At the DD-r2SCANH level, Pb₄GeSe₃Te₂ in R3m (with the lattice vectors of Pb₄SnSe₃Te₂) (remark: doubtful: the cells may differ in a second way, such as a distortion that only some of them made, so their differences needn't come from the stated change) shows a calculated band gap of 1.00 eV.

At the optB88-vdW level, HfSe₃ (hafnium triselenide) in P2₁/m (remark: without LO-TO splitting) shows a highest zone-center phonon frequency of 268 cm⁻¹. Measurements on it find a highest zone-centre phonon of 296 cm⁻¹ (298 K, Ag mode, Raman).

At the DFT (r2SCAN) level, HfPd₂Zn in P6₃/mmc shows a formation energy of -0.66 eV per atom.

At the hybrid DFT (HSE06) level, Al₂WMo in Fm3̄m shows a formation energy of 0.33 eV per atom.

At the CHGNet 0.3.0 (machine-learned potential) level, FeCo2Sb in I4/mmm (-1% biaxial strain in the (001) plane) shows a volume of 13.3 Å³ per atom.

According to DFT-PBEsol, Ti₄Mo in I4/m (remark: without LO-TO splitting) has a highest zone-center phonon frequency of 264 cm⁻¹.

At the MS-B86bl level, Ti₆PtSn in Pm3̄ shows a density of states within about 0.2 eV of the Fermi level of 1.048 states/eV per atom.

At the DFT (r2SCAN) level, MgCu₄Zn in F4̄3m shows a lowest optical phonon at the zone centre (negative if imaginary) of 82.22 cm⁻¹.

According to DFT (r2SCAN), V8Pd in I4/mmm has a density of states within about 0.2 eV of the Fermi level of 1.007 states/eV per atom.

According to DFT-PBEsol, ZrPb₂ in Cmcm has a lowest optical phonon at the zone centre (negative if imaginary) of 44.65 cm⁻¹.

At the PET-OMAD-S (machine-learned potential) level, RuAl (ruthenium aluminide) in R3̄m shows a bulk modulus of 205 GPa. Measurements on RuAl (Pm-3m) find a bulk modulus of 208 GPa.

According to PET-OMAD-S+D3(BJ) (machine-learned potential), GaAl₃N₄ in P4̄3m (under biaxial strain of +1.5% in the (111) plane) has an energy relative to the unstrained cell of 6.675 meV/atom and a mean in-plane stress, positive in tension of 6.602 GPa.

At the DFT (r2SCAN) level, YRuPO in P4/nmm shows a density of states within about 0.2 eV of the Fermi level of 0.286 states/eV per atom.

At the DFT (r2SCAN) level, Ba3Cd3SbAs2H3 in R3 shows a hole mass (harmonic mean over directions) of 0.284 m_e.

According to SevenNet-l3i5+D3(BJ) (machine-learned potential), CaSc₂O₄ (calcium scandate) in Fd3̄m has a volume of 13.3 Å³ per atom. Experimentally, CaSc2O4 (Pnma) has a volume of 11.80 Å³/atom (diffraction).

At the DFT-PBEsol level, Y₆ZnAg in I4/mmm shows a density of states within about 0.4 eV of the Fermi level of 1.296 states/eV per atom, a shear modulus (Hill average) of 27.95 GPa, a Young's modulus (Hill average) of 70.78 GPa, a highest zone-centre vibration of the computed cell of 150.6 cm⁻¹, an energy of mixing from Y3Zn and Y3Ag in the P4/mmm structure of 1.233 meV/atom and a Poisson's ratio (Hill average) of 0.266.

At the hybrid DFT (HSE06) level, Sc3Zn2Ga in P-3m1 (-0.8% biaxial strain in the (0001) plane) shows a density of states within about 0.2 eV of the Fermi level of 0.496 states/eV per atom, an energy relative to the unstrained cell of 1.471 meV/atom and a mean in-plane stress, positive in tension of -1.740 GPa.

At the DFT (r2SCAN) level, W₂MoGeC₄ in P3m1 shows a density of 9.642 g/cm³, a mean distance to the nearest neighbour of 1.990 Å, a lattice constant a of 3.175 Å, a lattice constant c of 11.53 Å and a mean distance from the Ge site to its 4 nearest neighbours of 1.977 Å.

According to GFN1-xTB (tight binding), SnGeSi6 in Pmm2 (remark: without LO-TO splitting) has a highest zone-center phonon frequency of 461 cm⁻¹.

According to DFT-PBEsol, SrMn₂P₂ in P3̄m1 (remark: without LO-TO splitting) has a highest zone-center phonon frequency of 388 cm⁻¹.

At the r2SCAN+rVV10 level, BaAl2PbO6 in R-3 shows a formation energy of -2.56 eV per atom.

According to HSE12, TiAlSi in Cmcm (on the lattice of TiGaSi) has a calculated band gap of 0.00 eV.

According to DFT-PBEsol, rutile hafnium oxide (remark: without LO-TO splitting) has a highest zone-center phonon frequency of 799 cm⁻¹. Experimentally, HfO2 (monoclinic, P21/c) has a highest zone-centre phonon of 774 cm⁻¹ (highest Raman-active mode, Raman spectroscopy).

According to DFT (LDA), LiPd₂Sn in Fm3̄m has a lowest optical phonon at the zone centre (negative if imaginary) of 122.7 cm⁻¹.

At the SevenNet-l3i5 (machine-learned potential) level, CaCuF₆ in R3̄ (under biaxial strain of +0.8% in the (0001) plane) shows a lowest optical phonon at the zone centre (negative if imaginary) of 93.64 cm⁻¹.

At the MACE-MPA-0+D3(BJ) (machine-learned potential) level, Ca₃BSbO₃ in P6₃/mmc shows a bulk modulus of 68 GPa.

At the PBEsol+SOC level, KZn4P2As in P4/mmm (on the lattice of RbZn4P2As) shows a calculated smallest direct gap of 0.224 eV.

According to DFT (r2SCAN), BeZn₄S₅ in I4̄m2 (under biaxial strain of +2.4% in the (001) plane, other dimensions fixed) has a calculated band gap of 2.90 eV.

At the DFT (LDA) level, Ti₅V₃ in P4/mmm shows a density of states within about 0.2 eV of the Fermi level of 1.888 states/eV per atom.

At the CHGNet 0.3.0+D3(BJ) (machine-learned potential) level, NaIn₃P₂Te₂ in P4̄m2 (under biaxial strain of -2% in the (001) plane) (remark: without LO-TO splitting) shows a highest zone-center phonon frequency of 257 cm⁻¹.

At the DFT-PBEsol level, Mg₄ZnS₃Se₂ in R3m (under biaxial strain of -0.5% in the (0001) plane) shows a static dielectric constant of 7.5.

According to DFT (r2SCAN), CrIr₃ in Pm3̄m has a volume of 13.8 Å³ per atom.